MgSiO3 (magnesium metasilicate) in #12, +2.4% biaxial strain in the (001) plane, other dimensions held by PET-OMAD-S+D3(BJ) (machine-learned potential) => energy relative to the unstrained cell 11.77 meV/atom, mean in-plane stress, positive in tension 7.499 GPa
RbBe2BO3F2 in R32 by r²SCAN+D3(BJ) => volume 12.2 Å³/atom; vs observed: volume 12.53 Å³/atom (293 K, diffraction)
BaCuGe in #194 by PET-MAD-S 1.6 (machine-learned potential) => elastic constant C44 26.40 GPa, Poisson's ratio (Hill average) 0.309, longitudinal speed of sound in a polycrystal 3.689 km/s, transverse speed of sound in a polycrystal 1.941 km/s, elastic Debye temperature 218.4 K
Al3BP3As in Pmm2 by optB86b-vdW (remark: doubtful) => mean electron mass 0.32 m_e
CsC2O2 in #12, +2.4% uniaxial strain along [010] by MACE-MPA-0 (machine-learned potential) (remark: doubtful: it relaxed to a cell whose proportions differ from the given one's by over 8%) => volume 20.3 Å³/atom
LaLi5F8 in #119 by HSE06 hybrid DFT => density 3.470 g/cm³, mean distance to the nearest neighbour 1.947 Å, lattice constant a 6.910 Å, lattice constant c 6.526 Å, mean distance from the Li site to its 4 nearest neighbours 1.974 Å
HfTi2FeOs2Al6 in #44 by AM05 => energy of formation -0.45 eV/atom
ZrCu2In in Fm-3m, at 6 GPa by PET-OMAD-S (machine-learned potential) => bulk modulus 148 GPa
TiSeHI in #160 by r²SCAN+D3(BJ) => energy of formation -0.90 eV/atom
TiNbNi2Zn2 in P-3m1, +1% uniaxial strain along [1-100] by r²SCAN+rVV10 => calculated band gap 0.00 eV
Ca3MgPAsI2 in #6 by DFT-LDA => volume 27.2 Å³/atom
Ag2AlBSe4 in #82 by DFT (PBEsol) => bulk modulus 72 GPa
ordered Ti2Mo0.5W0.5Al3 in #12, +0.8% uniaxial strain along [010] by PET-OMat-S (machine-learned potential) => volume 15.9 Å³/atom
Ag5Cu3 in #123, -0.75% uniaxial strain along [110] by DFT (PBEsol) => volume 14.7 Å³/atom
SnHfO3 in #160, -4.5% biaxial strain in the (0001) plane by HSE06 hybrid DFT => calculated band gap 3.67 eV
ferroelectric LiNbO3 in R3c by DFT (PBEsol) => lowest optical phonon at the zone centre (negative if imaginary) 147.8 cm⁻¹, mean electronic relative permittivity 5.446, long-wavelength refractive index (mean over directions) 2.334, birefringence (extraordinary less ordinary index) -0.040; vs observed: electronic permittivity 4.5 (single crystal, at 1060 nm, square of refractive index at 1.06 um), refractive index 2.23, size of the birefringence 0.086 (single crystal, at 633 nm)
ZrPt5As in #123 by DFT (PBEsol) (remark: without LO-TO splitting) => top optical phonon 238 cm-1
Rb2VF4 in I4/mmm, -1% biaxial strain in the (001) plane by HSE06 hybrid DFT => lattice constant a 4.147 Å, lattice constant c 14.03 Å, density 4.100 g/cm³, mean distance to the nearest neighbour 2.302 Å, shortest distance from V to its first shell of neighbours 2.073 Å, longest distance from V to its first shell of neighbours 2.098 Å
MgTiCuZn in #216, at 20 GPa by DFT-LDA => volume 12.5 Å³/atom
beta-tellurium trioxide, -3% biaxial strain in the (0001) plane by r2SCAN meta-GGA (remark: doubtful: two programs disagree under PBEsol) => volume 11.0 Å³/atom; vs observed: unstrained TeO3 (R-3c): volume 11.35 Å³/atom (diffraction)
MgCd2O3 in #9 by HSE06 hybrid DFT => calculated smallest direct gap 2.005 eV
Pb6GeSn5 in #156 by DFT-LDA (remark: doubtful: it includes the strain energy of another functional's geometry) => energy of formation 0.23 eV/atom
PtS in P42/mmc, +0.75% shear strain between [110] and [001] by BEEF-vdW => calculated smallest direct gap 0.303 eV; vs observed: unstrained PtS (P42/mmc): band gap 0.64 eV (thermal gap)
PbZn4S3Se2 in #12 by PET-MAD-S 1.6 (machine-learned potential) => energy of formation -0.62 eV/atom